First-principles data

tetragonal Lu3O4Br (space group P4/mmm, no. 123) / HSE / unit-cell edge length a: 3.852 Å / unit cell dimension c: 8.953 Å / calculated density: 8.360 g/cm^3 / ⟨d_NN⟩: 2.324 Å
monoclinic IrSbTe (space group P21/c, no. 14) / r²SCAN / unit-cell edge length a: 6.697 Å / lattice parameter b: 6.439 Å / unit cell dimension c: 6.685 Å / calculated density: 10.52 g/cm^3 / ⟨d_NN⟩: 2.637 Å / angle β between the conventional lattice vectors a and c: 104.8 degrees; vs lab value: IrSbTe (pyrite type, P213): density 11.2 g/cm³ (298 K, ordered, X-ray density)
Li6PO5Cl (space group F-43m) / HSE / unit-cell edge length a: 8.212 Å / calculated density: 2.256 g/cm^3 / ⟨d_NN⟩: 1.846 Å; vs lab value: a = 8.223 Å (X-ray diffraction)
InGa3Te2Se2 (space group Cm) / HSE06+D3 / unit-cell edge length a: 17.27 Å / lattice parameter b: 3.979 Å / unit cell dimension c: 6.900 Å / calculated density: 5.213 g/cm^3 / ⟨d_NN⟩: 2.547 Å / angle β between the conventional lattice vectors a and c: 97.97 degrees
tetragonal Pd6Si (space group P4/mmm, no. 123) / r²SCAN / unit-cell edge length a: 3.914 Å / unit cell dimension c: 6.890 Å / calculated density: 10.49 g/cm^3 / ⟨d_NN⟩: 2.515 Å / shortest bond length from Pd to its first coordination sphere: 2.414 Å / first-shell Pd bond distance (max.): 2.820 Å
BaCoBi2 (space group Cmcm), spins ferromagnetic / r²SCAN / unit-cell edge length a: 4.998 Å / lattice parameter b: 18.65 Å / unit cell dimension c: 5.049 Å / calculated density: 8.668 g/cm^3 / ⟨d_NN⟩: 2.874 Å
tetragonal BeMn3Te4 (space group P-4m2, no. 115) / r²SCAN / unit-cell edge length a: 4.313 Å / unit cell dimension c: 12.57 Å / calculated density: 4.857 g/cm^3 / ⟨d_NN⟩: 2.644 Å / shortest bond length from Mn to its first coordination sphere: 2.710 Å / first-shell Mn bond distance (max.): 2.730 Å
orthorhombic CuAsSe (space group Pbcn, no. 60) / r²SCAN / unit-cell edge length a: 11.79 Å / lattice parameter b: 6.783 Å / unit cell dimension c: 19.27 Å / calculated density: 5.626 g/cm^3 / ⟨d_NN⟩: 2.365 Å; vs lab value: a = 11.75, b = 6.79, c = 19.21 Å (diffraction, on the paper's own axes), density 5.5 g/cm³ (single crystal, measured density)
triclinic HfZr2S5Te (space group P1, no. 1), +1% biaxial strain in the (001) plane / HSE06+D3 / unit-cell edge length a: 6.465 Å / lattice parameter b: 6.467 Å / unit cell dimension c: 7.318 Å / calculated density: 4.725 g/cm^3 / ⟨d_NN⟩: 2.583 Å / shortest bond length from Hf to its first coordination sphere: 2.533 Å
cubic Sr6In2O (space group Fm-3m, no. 225), -1% uniaxial strain along [111] / r²SCAN / unit-cell edge length a: 10.66 Å / calculated density: 4.235 g/cm^3 / ⟨d_NN⟩: 2.833 Å / shortest bond length from Sr to its first coordination sphere: 2.570 Å / first-shell Sr bond distance (max.): 2.570 Å / mean transverse strain ε_trans: 0.196 %
rhombohedral BaScB2O6 (space group R-3, no. 148) / r²SCAN / unit-cell edge length a: 5.195 Å / unit cell dimension c: 16.84 Å / calculated density: 3.796 g/cm^3 / ⟨d_NN⟩: 1.591 Å
Ruddlesden-Popper distrontium titanate (space group I4/mmm, no. 139), +4.5% uniaxial strain along [110] / GGA-PBEsol / unit-cell edge length a: 3.946 Å / unit cell dimension c: 12.39 Å / calculated density: 4.951 g/cm^3 / ⟨d_NN⟩: 2.104 Å / shortest bond length from Sr to its first coordination sphere: 2.445 Å / first-shell Sr bond distance (max.): 2.870 Å; vs lab value: unstrained Sr2TiO4 (I4/mmm): density 4.7 g/cm³; unstrained Sr2TiO4 (K2NiF4 type, I4/mmm): a = 3.88, c = 12.6 Å (X-ray diffraction)
rhombohedral Sn5S2SeTe2 (space group R-3m, no. 166) / r²SCAN / unit-cell edge length a: 4.304 Å / unit cell dimension c: 52.35 Å / calculated density: 5.883 g/cm^3 / ⟨d_NN⟩: 3.003 Å / shortest bond length from Sn to its first coordination sphere: 2.936 Å / first-shell Sn bond distance (max.): 3.151 Å
tetragonal Fe5Co3 (space group I4/mmm, no. 139) / r²SCAN / unit-cell edge length a: 4.005 Å / unit cell dimension c: 11.36 Å / calculated density: 8.310 g/cm^3 / ⟨d_NN⟩: 2.452 Å
orthorhombic Ti2Mn2Ir2GaSi (space group C222, no. 21), spins up-up-down / GGA-PBEsol / unit-cell edge length a: 5.901 Å / lattice parameter b: 5.905 Å / unit cell dimension c: 5.917 Å / calculated density: 11.08 g/cm^3 / ⟨d_NN⟩: 2.548 Å
trigonal Fe6CN2 (space group P-31m, no. 162), at 5 GPa / GGA-PBEsol / unit-cell edge length a: 4.644 Å / unit cell dimension c: 4.281 Å / calculated density: 7.788 g/cm^3 / ⟨d_NN⟩: 1.880 Å / shortest bond length from N to its first coordination sphere: 1.879 Å / first-shell N bond distance (max.): 1.879 Å
rhombohedral Sc2InGaO6 (space group R-3, no. 148), R-3 order with 67% unlike pairs / r²SCAN / unit-cell edge length a: 5.295 Å / unit cell dimension c: 14.99 Å / calculated density: 5.068 g/cm^3 / ⟨d_NN⟩: 2.036 Å
monoclinic Hf3Se4Te2 (space group C2/m, no. 12), at 1.5 GPa / r2SCAN+D3(BJ) / unit-cell edge length a: 14.30 Å / lattice parameter b: 3.791 Å / unit cell dimension c: 8.975 Å / calculated density: 7.846 g/cm^3 / ⟨d_NN⟩: 2.696 Å / shortest bond length from Te to its first coordination sphere: 2.855 Å
orthorhombic ordered Zr0.25Ti1.75N (space group Amm2, no. 38), +2.4% uniaxial strain along [100] / r²SCAN / unit-cell edge length a: 6.276 Å / lattice parameter b: 6.966 Å / unit cell dimension c: 7.132 Å / calculated density: 5.137 g/cm^3 / ⟨d_NN⟩: 2.081 Å / shortest bond length from N to its first coordination sphere: 2.031 Å
tetragonal Ti3Ru2Fe (space group P4/mmm, no. 123) / r²SCAN / unit-cell edge length a: 3.033 Å / unit cell dimension c: 9.080 Å / calculated density: 7.983 g/cm^3 / ⟨d_NN⟩: 2.616 Å / shortest bond length from Ru to its first coordination sphere: 2.639 Å / first-shell Ru bond distance (max.): 2.644 Å
orthorhombic ScGeTe4 (space group Cmc21, no. 36), at 6 GPa / r2SCAN+rVV10 / unit-cell edge length a: 3.813 Å / lattice parameter b: 14.97 Å / unit cell dimension c: 10.85 Å / calculated density: 6.736 g/cm^3 / ⟨d_NN⟩: 2.712 Å / shortest bond length from Sc to its first coordination sphere: 2.867 Å
tetragonal HfTaO4 (space group P4/nmm, no. 129), at 10 GPa / r²SCAN / unit-cell edge length a: 3.515 Å / unit cell dimension c: 9.832 Å / calculated density: 11.57 g/cm^3 / ⟨d_NN⟩: 2.140 Å / shortest bond length from O to its first coordination sphere: 2.135 Å / first-shell O bond distance (max.): 2.492 Å
orthorhombic Fe2PdAl2B2 (space group Cmmm, no. 65), -2.4% biaxial strain in the (001) plane / GGA-PBEsol / unit-cell edge length a: 2.807 Å / lattice parameter b: 17.47 Å / unit cell dimension c: 2.879 Å / calculated density: 6.907 g/cm^3 / ⟨d_NN⟩: 2.101 Å / shortest bond length from Pd to its first coordination sphere: 2.590 Å
monoclinic MoSbBi (space group C2/m, no. 12) / r2SCAN+rVV10 / unit-cell edge length a: 4.578 Å / lattice parameter b: 4.578 Å / unit cell dimension c: 14.65 Å / calculated density: 9.343 g/cm^3 / ⟨d_NN⟩: 2.874 Å / angle β between the conventional lattice vectors a and c: 98.96 degrees
tetragonal Mn2Fe5Co (space group P4mm, no. 99) / GGA-PBEsol / unit-cell edge length a: 2.774 Å / unit cell dimension c: 11.23 Å / calculated density: 8.607 g/cm^3 / ⟨d_NN⟩: 2.405 Å
monoclinic Hg3BiI3 (space group Pm, no. 6), -1.5% uniaxial strain along [010] / r²SCAN / unit-cell edge length a: 7.573 Å / lattice parameter b: 5.059 Å / unit cell dimension c: 7.627 Å / calculated density: 6.942 g/cm^3 / ⟨d_NN⟩: 2.855 Å / shortest bond length from Hg to its first coordination sphere: 2.764 Å
cubic tricesium hexafluoroscandate (Cs3ScF6) (space group Fm-3m, no. 225) / HSE / unit-cell edge length a: 9.703 Å / calculated density: 4.055 g/cm^3 / ⟨d_NN⟩: 2.392 Å
TiPt2Se3Te3 (space group P31m) / r2SCAN+D3(BJ) / unit-cell edge length a: 6.545 Å / unit cell dimension c: 6.006 Å / calculated density: 7.883 g/cm^3 / ⟨d_NN⟩: 2.564 Å / shortest bond length from Te to its first coordination sphere: 2.650 Å / first-shell Te bond distance (max.): 2.836 Å
orthorhombic ordered W0.75Mo0.25O3 (space group Pmm2, no. 25), -1% biaxial strain in the (010) plane / r²SCAN / unit-cell edge length a: 5.258 Å / lattice parameter b: 10.71 Å / unit cell dimension c: 3.939 Å / calculated density: 6.282 g/cm^3 / ⟨d_NN⟩: 1.820 Å / shortest bond length from Mo to its first coordination sphere: 1.710 Å
rhombohedral WRu4NiAl2 (space group R-3m, no. 166), -1.2% biaxial strain in the (10-10) plane / r²SCAN / unit-cell edge length a: 4.268 Å / unit cell dimension c: 20.38 Å / calculated density: 10.98 g/cm^3 / ⟨d_NN⟩: 2.521 Å / shortest bond length from Ru to its first coordination sphere: 2.498 Å / first-shell Ru bond distance (max.): 3.009 Å
4H-zinc monosulfide (space group P63mc, no. 186) / HSE (remark: doubtful: the cell may not be fully relaxed) / unit-cell edge length a: 3.825 Å / unit cell dimension c: 12.51 Å / calculated density: 4.082 g/cm^3 / ⟨d_NN⟩: 2.343 Å / shortest bond length from S to its first coordination sphere: 2.342 Å / first-shell S bond distance (max.): 2.348 Å; vs lab value: a = 3.82, c = 12.48 Å (4H); ZnS (phase not stated): density 4.09 g/cm³ (Irtran 2)
monoclinic SnPt2Se6 (space group C2/m, no. 12) / r2SCAN+D3(BJ) / unit-cell edge length a: 11.80 Å / lattice parameter b: 3.746 Å / unit cell dimension c: 10.36 Å / calculated density: 7.763 g/cm^3 / ⟨d_NN⟩: 2.529 Å / angle β between the conventional lattice vectors a and c: 113.4 degrees